Calculations on SrCdF4 (space group P4/nmm, #129) with PET-MAD-S 1.6 (machine-learned potential) yield an elastic stiffness c44 of 15.73 GPa, a Poisson's ratio from the Hill-averaged bulk and shear moduli of 0.370, a longitudinal sound velocity v_l (polycrystalline) of 4.855 km s⁻¹, an aggregate shear-wave velocity V_S of 2.208 km s⁻¹ and a θ_D from elastic constants of 304.0 K.
With MACE-MPA-0 (machine-learned potential), we obtain for Cu3MnSb2 (space group P4mm) an elastic stiffness c44 of 26.12 GPa, a Poisson's ratio from the Hill-averaged bulk and shear moduli of 0.336, a longitudinal sound velocity v_l (polycrystalline) of 3.622 km s⁻¹, an aggregate shear-wave velocity V_S of 1.801 km s⁻¹ and a θ_D from elastic constants of 234.0 K.
Calculations on Mg2MnFeO6 (space group P4/mmm) with PET-OMat-S (machine-learned potential) yield an elastic stiffness c44 of 60.71 GPa.
Calculations on PbFe2SnO6 (space group P4/mmm, #123) with MACE-MPA-0 (machine-learned potential) yield an elastic stiffness c44 of 30.11 GPa.
In the lab, Ni (Fm-3m) shows a Poisson's ratio of 0.306 (293 K), a longitudinal speed of sound of 6040 m/s (298 K) and a transverse speed of sound of 3 km/s (approximate). In the lab, Ni (phase not stated) shows a Debye temperature of 456 K (1 to 19 K, calorimetric, low-temperature limit). With PET-OMat-S (machine-learned potential), we obtain for hexagonal close-packed Ni an elastic stiffness c44 of 55.98 GPa, a Poisson's ratio from the Hill-averaged bulk and shear moduli of 0.332, a longitudinal sound velocity v_l (polycrystalline) of 5.832 km s⁻¹, an aggregate shear-wave velocity V_S of 2.928 km s⁻¹ and a θ_D from elastic constants of 442.1 K.
Calculations on ordered Al0.5In1.5O3 (space group R3, #146) with SevenNet-l3i5 (machine-learned potential) yield an elastic stiffness c44 of 66.67 GPa, a Poisson's ratio from the Hill-averaged bulk and shear moduli of 0.310, a longitudinal sound velocity v_l (polycrystalline) of 6.323 km s⁻¹, an aggregate shear-wave velocity V_S of 3.319 km s⁻¹ and a θ_D from elastic constants of 483.4 K.
Experimentally, Ag (Fm-3m) has a C44 of 43.7 GPa (single crystal), a Poisson's ratio of 0.366 (300 K), a longitudinal speed of sound of 3.636 km/s (298 K), a transverse speed of sound of 1610 m/s (298 K) and a Debye temperature of 215 K (representative value). With revPBE, we obtain for Ag (space group Fm-3m) an elastic stiffness c44 of 43.72 GPa, a Poisson's ratio from the Hill-averaged bulk and shear moduli of 0.357, a longitudinal sound velocity v_l (polycrystalline) of 3.448 km s⁻¹, an aggregate shear-wave velocity V_S of 1.625 km s⁻¹ and a θ_D from elastic constants of 205.4 K.
Calculations on NiGe2 (space group P-3m1, #164) with MACE-MPA-0 (machine-learned potential) yield an elastic stiffness c44 of 4.52 GPa, a Poisson's ratio from the Hill-averaged bulk and shear moduli of 0.459, a longitudinal sound velocity v_l (polycrystalline) of 3.633 km s⁻¹, an aggregate shear-wave velocity V_S of 1.002 km s⁻¹ and a θ_D from elastic constants of 135.8 K.
Calculations on SrBaNb2O6 (space group P4/mmm) with MACE-MPA-0 (machine-learned potential) yield an elastic stiffness c44 of 53.99 GPa.
Calculations on ordered Cd0.2Hg0.8S (space group I-4m2, #119) with MACE-MPA-0+D3(BJ) (machine-learned potential) yield an elastic stiffness c44 of 22.06 GPa, a Poisson's ratio from the Hill-averaged bulk and shear moduli of 0.393, a longitudinal sound velocity v_l (polycrystalline) of 3.248 km s⁻¹, an aggregate shear-wave velocity V_S of 1.362 km s⁻¹ and a θ_D from elastic constants of 154.9 K.
With MACE-MPA-0+D3(BJ) (machine-learned potential), we obtain for InGa3Se2S2 (space group P3m1, #156) an elastic stiffness c44 of 15.66 GPa.
When Te (P3221) is measured, the C44 is 31 GPa, the Poisson's ratio is 0.33 (hexagonal), the longitudinal speed of sound is 2610 m/s (hexagonal, 293 K), the transverse speed of sound is 1.41 km/s (polycrystal, 98% dense, ultrasonic pulse-echo) and the Debye temperature is 153 K (low temperature limit). With revPBE+D3(BJ), we obtain for t-Te an elastic stiffness c44 of 60.61 GPa, a Poisson's ratio from the Hill-averaged bulk and shear moduli of 0.228, a longitudinal sound velocity v_l (polycrystalline) of 3.506 km s⁻¹, an aggregate shear-wave velocity V_S of 2.082 km s⁻¹ and a θ_D from elastic constants of 219.2 K.
Calculations on Mg4As2O9 (space group P-3c1, #165) with PET-MAD-S 1.6 (machine-learned potential) yield an elastic stiffness c44 of 79.92 GPa, a Poisson's ratio from the Hill-averaged bulk and shear moduli of 0.250, a longitudinal sound velocity v_l (polycrystalline) of 8.108 km s⁻¹, an aggregate shear-wave velocity V_S of 4.680 km s⁻¹ and a θ_D from elastic constants of 723.6 K.
With DFT-PBE, we obtain for rock salt YBi an elastic stiffness c44 of 19.73 GPa, a Poisson's ratio from the Hill-averaged bulk and shear moduli of 0.261, a longitudinal sound velocity v_l (polycrystalline) of 3.508 km s⁻¹, an aggregate shear-wave velocity V_S of 1.995 km s⁻¹ and a θ_D from elastic constants of 207.6 K.
Calculations on YInAlN3 (space group P3m1, #156) with PET-MAD-S 1.6+D3(BJ) (machine-learned potential) yield an elastic stiffness c44 of 107.6 GPa.
In experiments on Au (Fm-3m), the C44 is 42.2 GPa (fcc). Calculations on face-centered cubic Au with PBE+rVV10L yield an elastic stiffness c44 of 30.97 GPa.
With DFT-PBE, we obtain for In3PAs2 (space group P3m1, #156) (remark: doubtful) an elastic stiffness c44 of 22.91 GPa, a Poisson's ratio from the Hill-averaged bulk and shear moduli of 0.295, an estimated Vickers hardness (empirical correlation) of 3.706 GPa, a longitudinal sound velocity v_l (polycrystalline) of 4.071 km s⁻¹, an aggregate shear-wave velocity V_S of 2.196 km s⁻¹ and a θ_D from elastic constants of 238.7 K.
With MACE-MPA-0 (machine-learned potential), we obtain for Mg2SiGeO6 (space group R3, #146) an elastic stiffness c44 of 85.19 GPa, a Poisson's ratio from the Hill-averaged bulk and shear moduli of 0.250, a longitudinal sound velocity v_l (polycrystalline) of 8.613 km s⁻¹, an aggregate shear-wave velocity V_S of 4.975 km s⁻¹ and a θ_D from elastic constants of 775.0 K.
With MACE-MPA-0 (machine-learned potential), we obtain for Zn8S5Se3 (space group P3m1) an elastic stiffness c44 of 24.86 GPa, a Poisson's ratio from the Hill-averaged bulk and shear moduli of 0.301, a longitudinal sound velocity v_l (polycrystalline) of 4.803 km s⁻¹, an aggregate shear-wave velocity V_S of 2.561 km s⁻¹ and a θ_D from elastic constants of 306.3 K.
Calculations on Li2MnCoP2 (space group P-4m2, #115) with MACE-MPA-0 (machine-learned potential) yield an elastic stiffness c44 of 35.06 GPa, a Poisson's ratio from the Hill-averaged bulk and shear moduli of 0.245, a longitudinal sound velocity v_l (polycrystalline) of 5.759 km s⁻¹, an aggregate shear-wave velocity V_S of 3.349 km s⁻¹ and a θ_D from elastic constants of 465.5 K.
With PET-OMat-S (machine-learned potential), we obtain for WRuO4 (space group P-421m, #113) an elastic stiffness c44 of 90.98 GPa, a Poisson's ratio from the Hill-averaged bulk and shear moduli of 0.310, a longitudinal sound velocity v_l (polycrystalline) of 6.587 km s⁻¹, an aggregate shear-wave velocity V_S of 3.454 km s⁻¹ and a θ_D from elastic constants of 512.4 K.
With DFT-PBEsol, we obtain for L12 Ag3Au an elastic stiffness c44 of 52.56 GPa, a Poisson's ratio from the Hill-averaged bulk and shear moduli of 0.376, a longitudinal sound velocity v_l (polycrystalline) of 3.726 km s⁻¹, an aggregate shear-wave velocity V_S of 1.664 km s⁻¹ and a θ_D from elastic constants of 218.7 K.
With PET-OMat-S (machine-learned potential), we obtain for PdPtNi6 (space group P4/mmm, #123) an elastic stiffness c44 of 113.2 GPa, a Poisson's ratio from the Hill-averaged bulk and shear moduli of 0.312, a longitudinal sound velocity v_l (polycrystalline) of 5.241 km s⁻¹, an aggregate shear-wave velocity V_S of 2.739 km s⁻¹ and a θ_D from elastic constants of 397.8 K.
Experiment gives Mn (A12, I-43m) a transverse speed of sound of 3.28 km/s. Experiment gives Mn (I-43m) a Poisson's ratio of 0.24 (polycrystal, derived from measured elastic moduli) and a Debye temperature of 410 K (calorimetric, low-temperature limit). Experiment gives Mn (α, I-43m) a longitudinal speed of sound of 5560 m/s (293 K). Calculations on Mn (space group Fm-3m, #225) with DFT-PBE yield an elastic stiffness c44 of 173.0 GPa, a Poisson's ratio from the Hill-averaged bulk and shear moduli of 0.305, a longitudinal sound velocity v_l (polycrystalline) of 7.283 km s⁻¹, an aggregate shear-wave velocity V_S of 3.858 km s⁻¹ and a θ_D from elastic constants of 583.1 K.